Calculated properties

- tantalum monoxide (R-3m), at a pressure of 4 GPa: DFT-PBEsol volume 11 Å³/atom [lab value: TaO (Fm-3m) at ambient pressure: volume = 10.50 Å³/atom (diffraction)]
- lutetium monotelluride (P-6m2): DFT-PBEsol volume 27 Å³/atom [lab value: LuTe (Fm-3m): volume = 26.48 Å³/atom (diffraction)]
- 1T-HfSe2 (P-3m1), -2.4% uniaxial strain along [11-20]: rev-vdW-DF2 volume 24 Å³/atom
- SnSi3 (Cmcm): GFN1-xTB (tight binding) volume 24 Å³/atom
- Ba<sub>4</sub>Mg<sub>3</sub>ZnAl<sub>2</sub> (Cm): DFT (LDA) volume 31 Å³/atom
- InGaS<sub>2</sub>Te (Cc): vdW-DF-cx volume 27 Å³/atom
- In<sub>3</sub>GaP<sub>2</sub>As<sub>2</sub> (P3m1): PET-MAD-S 1.6 (machine-learned potential) volume 26 Å³/atom
- LaOsSi<sub>3</sub> (Fmm2): DFT-PBEsol volume 18 Å³/atom
- delafossite silver indium oxide: WC volume 15 Å³/atom [lab value: volume = 14.63 Å³/atom (diffraction)]
- NaTlTe2 (P-6m2): SCAN volume 35 Å³/atom
- ZrSnPtS6 (P3m1): rVV10 volume 22 Å³/atom
- TiCuAl<sub>6</sub> (P4/mmm): EAM (force field) volume 16 Å³/atom
- Ba<sub>2</sub>AlBiO<sub>6</sub> (Fm-3m): DFT-r2SCAN volume 13 Å³/atom
- hcp cadmium: PET-OMat-S (machine-learned potential) (remark: doubtful: it relaxed to a cell whose proportions differ from the given one's by over 8%) volume 23 Å³/atom [lab value: volume = 21.59 Å³/atom (diffraction)]
- calcite CaCO3 (R-3c), at 16 GPa: DFT-HSE06 volume 11 Å³/atom [lab value: CaCO3 (R-3c) at ambient pressure: volume = 12.29 Å³/atom (298 K, diffraction)]
- GaAl2PAs2 (P3m1), +1.2% biaxial strain in the (0001) plane: DFT-HSE06 volume 22 Å³/atom
- HgPbSe<sub>2</sub> (P-4m2): DFT-PBEsol volume 34 Å³/atom
- SnMoS<sub>4</sub> (Cm): r2SCAN+rVV10 volume 21 Å³/atom
- ZnLa<sub>3</sub>O (Pm-3m): DFT-PBEsol volume 24 Å³/atom
- CdZr3N4 (I4/mmm): MACE-MPA-0 (machine-learned potential) volume 12 Å³/atom
- RhSn<sub>2</sub> (I4/mcm): BEEF-vdW volume 21 Å³/atom [lab value: volume = 19.25 Å³/atom (diffraction)]
- SrMgAl (P4/nmm): HISS volume 30 Å³/atom
- FrAgCu<sub>2</sub>TeSe (C2/m), periodic 2/2 multilayer: DFT-r2SCAN volume 35 Å³/atom
- BaSr<sub>3</sub>Cl<sub>8</sub> (Pm-3m): DFT-r2SCAN volume 30 Å³/atom
- CdZnSn<sub>2</sub>SbP<sub>3</sub> (P1), at a pressure of 8 GPa: DFT-r2SCAN volume 24 Å³/atom
- Ti<sub>3</sub>C<sub>2</sub> (P-3m1): vdW-DF3-opt2 volume 12 Å³/atom
- NiPSe (P3m1): DFT (LDA) volume 15 Å³/atom
- pyrite-type palladium diselenide, (001) in-plane biaxial strain of +2.25%: PET-OMAD-S (machine-learned potential) volume 20 Å³/atom [lab value: unstrained PdSe2 (Pbca): volume = 21.20 Å³/atom (diffraction)]
- Zr<sub>2</sub>PdAu (P4/mmm): DFT-PBEsol volume 18 Å³/atom
- Zr<sub>2</sub>TiNb<sub>6</sub> (Fmmm), at a pressure of 3 GPa: PET-MAD-S 1.6 (machine-learned potential) volume 19 Å³/atom
- 3R-molybdenum disulfide (R3m): rVV10 volume 18 Å³/atom [lab value: volume = 17.61 Å³/atom (diffraction)]
- Zr<sub>2</sub>Pd<sub>3</sub>Ag (P4mm): DFT-PBEsol volume 17 Å³/atom